First-principles data

Mo3N2 (P6_3/mmc) / r2SCAN / magnetic moment per atom: 0.00 μB per atom
1T-titanium(IV) selenide (P-3m1) / optB86b-vdW / volume: 21.5 A^3/atom; vs expt.: volume = 21.80 Å³/atom (diffraction)
MnVO3 (Cc) / derived from displacements and Berry phases for the dielectric response (r²SCAN+U) / average frequency of the IR-active modes: 253 cm^-1
Y4N3S(01-15) surface (R-3m) / r²SCAN+rVV10 / γ_surf: 1.49 J/m2
VMn7Co4Zn2Ga2(001) surface (P-42m) / r2SCAN / γ_surf: 1.98 J/m2
ScInS2 (R-3m) / r2SCAN / enthalpy of formation: -1.50 eV atom⁻¹
LiNb6C5O2 (R-3m) / r2SCAN / enthalpy of formation: -1.15 eV atom⁻¹
Au3Ge5P6 (I-43m) / r²SCAN+rVV10 / volumetric mass density: 7.01 g cm⁻³ / ΔE vs. competing phases: 58 meV per atom / E_coh: 3.84 eV atom⁻¹
OsTc7N4 (R3m) / r2SCAN / K0: 372 GPa
InTiNb2O6 (P63/mcm), (0001) surface / r2SCAN / E_vac − EF: 4.82 eV
LaVO2F (Pnma) / r²SCAN+U / largest atom-resolved magnetic moment: 2.15 Bohr magnetons / volume magnetization μ0M: 0.00 T / energy gain of the FM state over the most stable alternative spin configuration: -36 meV per magnetic atom
Cd2In6Sn2AsP9(10-1) surface (P2) / r²SCAN+rVV10 / γ_surf: 0.90 J/m2